{"compound": "cubic cesium lead bromide", "space_group": "Pm-3m", "method": "SCAN", "directionally averaged hole effective mass (harmonic mean) [m_e]": 0.178, "experimental value": "CsPbBr3 (Pnma): hole mass = 0.24 m_e (single crystal, angle-resolved photoelectron spectroscopy)"}
{"compound": "Ca2MgO3", "space_group": "P-3m1", "system": "(11-20) surface, 4.9 Å film", "method": "HSE06", "average distance from each atom to its closest neighbor [Å]": 2.175, "extent of the slab's atomic coordinates along the surface normal [Å]": 3.301, "shortest interatomic contact [Å]": 2.036}
{"compound": "tetragonal Hf2 Ru1 Zn1", "space_group": "P4/mmm", "system": "neutral V_Hf defect, cell size N_atoms = 32", "method": "LDA", "average DOS within approximately ±0.4 eV of the Fermi level [states/eV per atom]": 0.532}
{"compound": "tetragonal Ba1 O5 Pd1 Tb2 (101)", "space_group": "P4/mbm", "system": "4.3 Å slab", "method": "GGA-PBEsol", "maximum atom-resolved spin moment [Bohr magnetons]": 6.009}
{"compound": "AuPd2InSn2", "space_group": "P-3m1", "method": "r2SCAN+SOC", "remark": "doubtful: it includes the strain energy of another functional's geometry", "ΔEf [eV atom⁻¹]": -0.24}
{"compound": "NaZr2TiF11", "space_group": "C2/m", "system": "neutral F vacancy (site 2 of 5), 30-atom cell", "method": "PBEsol+DMFT", "largest screened d-shell local moment in the paramagnetic phase [Bohr magnetons]": 1.963, "largest instantaneous d-shell magnetic moment [Bohr magnetons]": 2.038}
{"compound": "C54-titanium disilicide", "system": "Ir_Si defect, site fraction 1/24", "method": "r2SCAN+D3(BJ)-ATM", "average DOS within approximately ±0.4 eV of the Fermi level [states/eV per atom]": 0.396}
{"compound": "tetragonal Mg2 Si1 Sn1 Sr1", "space_group": "I4mm", "system": "Sb_Sn defect, site fraction 1/5", "method": "GGA-PBEsol", "energy of substitution [eV]": -0.23}
{"compound": "tetragonal In3 Zr1 (100)", "space_group": "I4/mmm", "system": "10.6 Å slab", "method": "MS-B86bl", "average DOS within approximately ±0.2 eV of the Fermi level [states/eV per atom]": 0.717}
{"compound": "trigonal Cs1 K1 Na1 P1 (10-10)", "space_group": "P-3m1", "system": "9.0 Å slab", "method": "HLE16", "CBM depth below vacuum [eV]": 1.39}
{"compound": "tetragonal Ga1 Nb1 (110)", "space_group": "I4_1/amd", "system": "7.7 Å slab", "method": "r2SCAN+SOC", "remark": "doubtful: it includes the strain energy of another functional's geometry", "specific surface energy [J/m^2]": 1.78}
{"compound": "monoclinic Ga1 K1 Se2", "space_group": "C2/c", "method": "r²SCAN", "remark": "doubtful", "electron effective mass m* [m_e]": 0.97}